{"compound": "YRe2SiC", "space_group": "#63", "system": "under biaxial strain of -1% in the (001) plane", "method": "GGA-PBE", "mean density of states in a window of roughly ±0.2 eV centred on E_F [states/eV per atom]": 0.452, "E_strain [meV/atom]": 3.771, "average in-plane stress (tensile positive) [GPa]": -3.489}
{"compound": "LiInSi2O6", "space_group": "#25", "method": "GGA-PBE", "remark": "doubtful", "directional harmonic mean hole mass ⟨1/m_h*⟩⁻¹ [m₀]": 1.495}
{"compound": "WMoO6", "space_group": "P4mm", "method": "HSE06@PBE", "theoretical energy gap [eV]": 1.79}
{"compound": "InGaAl2Se6", "space_group": "R3", "system": "+2.4% biaxial strain in the (0001) plane, other dimensions held", "method": "PET-OMat-S (machine-learned potential)", "E_strain [meV/atom]": 12.47, "average in-plane stress (tensile positive) [GPa]": 3.448}
{"compound": "InB2AlP4", "space_group": "Amm2", "system": "+2% uniaxial strain along [001]", "method": "r²SCAN", "average volume per atom [Å3/atom]": 17.0}
{"compound": "Ti3VO8", "space_group": "#12", "system": "under biaxial strain of -0.75% in the (100) plane", "method": "GGA-PBEsol", "average volume per atom [Å3/atom]": 10.1}
{"compound": "SiGe", "space_group": "#156", "system": "under uniaxial strain of -1% in the [0001] direction", "method": "GGA-PBEsol", "E_strain [meV/atom]": 1.105, "uniaxial tensile stress (negative in compression) [GPa]": -1.607}
{"compound": "SnSi7Ge8", "space_group": "#8", "system": "under biaxial strain of -1.2% in the (100) plane", "method": "MACE-MPA-0 (machine-learned potential)", "E_strain [meV/atom]": 3.101, "average in-plane stress (tensile positive) [GPa]": -1.881}
{"compound": "B5N2P3", "space_group": "Imm2", "system": "+3% biaxial strain in the (010) plane", "method": "GGA-PBE", "E_strain [meV/atom]": 24.57, "average in-plane stress (tensile positive) [GPa]": 13.86}
{"compound": "zinc-blende AlN", "system": "under biaxial strain of -2% in the (111) plane", "method": "MEAM (force field)", "remark": "without LO-TO splitting", "highest Γ-point phonon frequency [1/cm]": 839, "measured": "AlN (F-43m): highest zone-centre phonon 646 cm⁻¹ (film, infrared spectroscopic ellipsometry)"}
{"compound": "MgMnSe2", "space_group": "#115", "method": "PBE+U", "highest spin moment of any atom [μ_B]": 4.526}
{"compound": "CdZn3S2Se2", "space_group": "P3m1", "method": "PET-OMAD-S (machine-learned potential)", "enthalpy of formation [eV/atom]": -0.67}
{"compound": "Co2Te3O9", "space_group": "#176", "method": "PBE+U", "highest spin moment of any atom [μ_B]": 3.080}
{"compound": "ScCd4", "space_group": "#87", "method": "MACE-MPA-0 (machine-learned potential)", "stiffness matrix element C44 [GPa]": 17.60}
{"compound": "LiYMn2F8", "space_group": "#97", "method": "r²SCAN", "net spin moment [μB/atom]": 0.00}
{"compound": "Ga5P3As2", "space_group": "#160", "method": "GFN1-xTB (tight binding)", "wavenumber of the lowest-lying optical phonon at the Brillouin zone centre (negative if imaginary) [1/cm]": 41.44}